wurtzite GaP (space group P63mc, no. 186) / r2SCAN (remark: without LO-TO splitting) / ω_max(Γ): 375 cm⁻¹ [lab value: GaP (zinc blende, F-43m): highest zone-centre phonon = 367 cm⁻¹ (Raman spectroscopy)]